First-principles data

r2SCAN run on CdZnSSe (Pmm2, no. 25) finished: calculated band gap = 1.52 eV [expt.: Cd0.5Zn0.5S0.5Se0.5 (wurtzite, P63mc): band gap = 2.43 eV (film, 300 K, optical transmission)]
revTPSS run on Be3ZnSe4 (P3m1, no. 156) finished: calculated band gap = 2.67 eV
PBEsol+D3(BJ) run on BaPbSn2O6 (P4/mmm, no. 123) finished: calculated band gap = 1.10 eV
HSE06@PBE run on CdZnGe2O4 (Cm, no. 8) finished: calculated band gap = 2.04 eV